Calculated properties

CaO (space group P6₃/mmc) (+1.5% biaxial strain in the (0001) plane) was studied in PBEsol, where its V/N equals 13.9 Å³ per atom. Experimentally, unstrained CaO (Fm-3m) has a volume of 13.92 Å³/atom (300 K, diffraction).
Mg₈Cu₂AlZn (space group P422) was studied in r2SCAN, where its unit cell dimension a equals 6.640 Å, its lattice parameter c equals 5.143 Å, its density equals 3.031 g/cm3, its average distance from each atom to its closest neighbor equals 2.701 Å, its minimum first-shell distance around Mg equals 2.765 Å and its maximum distance from Mg to its first-shell neighbors equals 3.568 Å.
Na₂Ba₂BiSb (space group P4̄m2) was studied in r2SCAN, where its computed minimum direct band gap equals 1.380 eV.
Si3CSn2 (space group Imm2) (-1.5% biaxial strain in the (100) plane) was studied in PBEsol, where its computed E_gap equals 0.00 eV.